Computed values

According to PBEsol, NbWSiC3 (No. 156) (+1.6% (10-10) biaxial strain, out-of-plane dimension fixed) (remark: without LO-TO splitting) has a highest zone-center phonon frequency of 696 cm⁻¹.
According to PBEsol, SrAgPd2Ga (No. 119) has a resistivity at 300 K of 27 μΩ cm.
At the PET-OMAD-S (machine-learned potential) level, In2SnS (I-42d) shows a lowest optical phonon at the zone centre (negative if imaginary) of 37.68 cm⁻¹, a mean lattice thermal conductivity at 300 K of 2.785 W/(m K), a lattice thermal conductivity across the c axis at 300 K of 2.816 W/(m K), a lattice thermal conductivity along the c axis at 300 K of 2.723 W/(m K) and a mean lattice thermal conductivity at 300 K with a single isotope of each element of 2.805 W/(m K).
At the LDA (VWN) level, VRuPtAu (Pmmm) shows a net magnetic moment of 0.1 μB per atom.
According to PET-OMAD-S (machine-learned potential), chalcopyrite MgSiAs2 has an elastic constant C44 of 37.88 GPa, a Poisson's ratio (Hill average) of 0.323, a longitudinal speed of sound in a polycrystal of 5.059 km/s, a transverse speed of sound in a polycrystal of 2.587 km/s and an elastic Debye temperature of 301.8 K.
At the rev-vdW-DF2 level, NaTlS (No. 129) (fixed AgTlS cell) shows a lowest optical phonon at the zone centre (negative if imaginary) of 44.02 cm⁻¹.
At the vdW-DF-cx level, CsYIn2Cl6 (R3) (remark: doubtful: it relaxed to a cell whose proportions differ from the given one's by over 8%) shows a volume of 34 Å³ per atom.
According to BEEF-vdW, Sr6AlFeO2 (No. 225) (ε = -1.5% along [111], all other strain components zero) has a density of states within about 0.2 eV of the Fermi level of 0.985 states/eV per atom, a spin polarisation near the Fermi level of -87.57 % and a largest spin moment on one atom of 2.803 μB.
According to PBEsol, Ti2MoB2 (No. 127) has a volume of 11 Å³ per atom.
At the HSE06 level, Na2BaSiSe4 (No. 121) shows a computed band gap of 3.2 eV.
According to r2SCAN, ZrTiZn (No. 123) has a formation energy of -0.2 eV per atom.
At the r2SCAN+D4 level, BaAlBO3F2 (No. 176) shows a volume of 12 Å³ per atom. As measured, BaAlBO3F2 (P63/m) has a volume of 12.12 Å³/atom (diffraction).